Calculated properties

CsRbBeBr<sub>4</sub> [P2<sub>1</sub>/m] was studied in r2SCAN with spin–orbit coupling, where its bandgap (r2SCAN, SOC included) equals 5.32 eV.
LuTaO<sub>4</sub> [I4<sub>1</sub>/a] was studied in r2SCAN shifted to the HSE06 gap, where its refractive index extrapolated to infinite wavelength equals 2.06, its ion-clamped dielectric constant equals 4.25, its optical constant n at 589 nm equals 2.09, its zero-frequency electronic birefringence Δn(0) equals 0.069, its birefringence value (Δn) at λ = 589 nm equals 0.074 and its ν<sub>d</sub> equals 46. In the lab, LuTaO4 (M'-type fergusonite, P2/a, P2/c) shows an electronic permittivity of 4.18 (ceramic, 300 K, infrared reflectivity fit).
Within r2SCAN, Ba<sub>2</sub>H<sub>3</sub>F [Pmc2<sub>1</sub>] is found to have a minimum Ba–H interatomic distance of 2.58 Å and a minimum Ba–F interatomic distance of 2.71 Å.
Within r2SCAN, C14 Laves phase YRe<sub>2</sub> is found to have an Y 4d orbital occupancy per atom of 2.2, a band center ε_4d − E<sub>F</sub> of occupied Y states of -2.29 eV, a Re 5d orbital occupancy per atom of 5.9 and a band center ε_5d − E<sub>F</sub> of occupied Re states of -2.73 eV.
Within r2SCAN+U, Eu<sub>2</sub>CuO<sub>4</sub> [I4/mmm] is found to have an O 2p orbital occupancy per atom of 4.9 and a centroid of the occupied O 2p PDOS (E<sub>VBM</sub> = 0) of -2.52 eV.
NaRa<sub>2</sub>PuO<sub>6</sub> [Fm-3m] was studied in r2SCAN, where its m<sub>e</sub>* equals 30.00 m_0.
Within r2SCAN+rVV10, Ba3TiS5 [I4/mcm] is found to have a m<sub>e</sub>* in the ab plane of 2.4 m_0 and an effective electron mass in the c direction of 2.0 m_0.
ScGa<sub>2</sub>Ge [P4/mmm] was studied in r2SCAN, where its CIE L* equals 86, its a* (CIELAB colour) equals -2, its CIE b* equals -1 and its chroma (C*<sub>ab</sub>) equals 2.
Within r2SCAN+rVV10, CaLa<sub>2</sub>N [R-3m] is found to have a La 5d orbital occupancy per atom of 1.9, a band center ε_5d − E<sub>F</sub> of occupied La states of -1.75 eV, a La 4f orbital occupancy per atom of 0.2, a band center ε_4f − E<sub>F</sub> of occupied La states of -2.02 eV, a N 2p orbital occupancy per atom of 3.9 and a band center ε_2p − E<sub>F</sub> of occupied N states of -3.23 eV.
Within r2SCAN+rVV10 shifted to the HSE06 gap, C<sub>34</sub>H<sub>20</sub>N<sub>2</sub>O<sub>8</sub> [P-1] is found to have a 589 nm refractive index along an indicatrix axis inclined at 37° to b of 1.45, a refractive index n at 19° from [100] (λ = 589 nm) of 2.17 and a principal refractive index at 589 nm (axis inclined 17° to c) of 2.64.
Within r2SCAN, Na<sub>2</sub>CdRhF<sub>8</sub> [Cmmm] is found to have a minimum Rh–F interatomic distance of 1.90 Å, a minimum Cd–F interatomic distance of 2.06 Å and a minimum Na–F interatomic distance of 2.20 Å.
Within r2SCAN, Ba3GaAlGe2 [Imm2] is found to have a V/N of 31.6 Å^3/atom.